PdNiO$_2$ [R$\bar{3}$m] (under biaxial strain of +1% in the (0001) plane) was studied in r²SCAN-L, where its calculated VBM–CBM gap equals 0.0 eV.

Ag$_2$NaLiZn$_2$Se$_4$ [C222] was studied in GW (G₀W₀@PBEsol), where its calculated VBM–CBM gap equals 1.9 eV.

ZrAuIn [Cmcm] was studied in HSE12s, where its calculated VBM–CBM gap equals 0.0 eV.

Al6P5As [P3m1] (at 0.5 GPa) was studied in HSE06, where its calculated VBM–CBM gap equals 2.0 eV.

Sr$_3$NF$_3$ [P2$_1$/m] was studied in HISS+SOC, where its calculated VBM–CBM gap equals 3.1 eV.

Within r2SCAN, HfPd$_5$Zn [P4/mmm] is found to have a calculated VBM–CBM gap of 0.0 eV.

LaPdCuZn [R3m] was studied in HISS, where its calculated VBM–CBM gap equals 0.0 eV.

TaIrGe [F-43m] (on the lattice of TaIrSi) was studied in AM05, where its calculated VBM–CBM gap equals 0.9 eV. In the lab, unstrained TaIrGe (cubic half-Heusler (LiAlSi-type), F-43m) shows a band gap of 1.64 eV (ceramic, 300 K, UV-vis diffuse reflectance).

ScAgCuIn [F$\bar{4}$3m] (under biaxial strain of -2% in the (001) plane) was studied in HSE06, where its calculated VBM–CBM gap equals 0.0 eV.

Within HSE06+D3, CaO4Br2 [Ccce] is found to have a calculated VBM–CBM gap of 3.7 eV.

NaLaAuP [F$\bar{4}$3m] was studied in WC, where its calculated VBM–CBM gap equals 0.3 eV.

nickel digermanide [I4/mcm] was studied in HSE06, where its calculated VBM–CBM gap equals 0.0 eV.

Sc$_3$As$_2$S [Immm] (under biaxial strain of -3% in the (100) plane) was studied in vdW-DF-cx, where its calculated VBM–CBM gap equals 0.0 eV.

Within LDA, IrPSe [Pmn2$_1$] is found to have a calculated VBM–CBM gap of 0.7 eV.

Ba$_3$Ca$_2$Bi$_2$O$_2$ [P$\bar{4}$m2] was studied in HSE06, where its calculated VBM–CBM gap equals 0.9 eV.

Sr2CaGaN3 [P4/mmm] (+3.6% shear strain between [110] and [001]) was studied in HSE06, where its calculated VBM–CBM gap equals 0.4 eV.